Simulation summary

formula	symmetry	case	experiment	method	remark	result
(100) InAl₂N₃ surface	Imm2	9.6 Å thick layer	-	TM	-	electron affinity χ 3.99 eV
Ag₂GeS₃	Cm	cadmium at the silver position (Cd_Ag), 1 of 12 replaced	Ag2GeS3 (Cmc21): optical gap = 2.04 eV (extrapolated as for an indirect gap, at an unstated temperature, by diffuse reflectance, on a polycrystalline sample)	HSE	doubtful: a missing or small moment may come from starting with too little spin, or none	calculated widest band gap in the vicinity of the Fermi level 1.109 eV; calculated gap between the highest occupied and lowest unoccupied levels 0.000 eV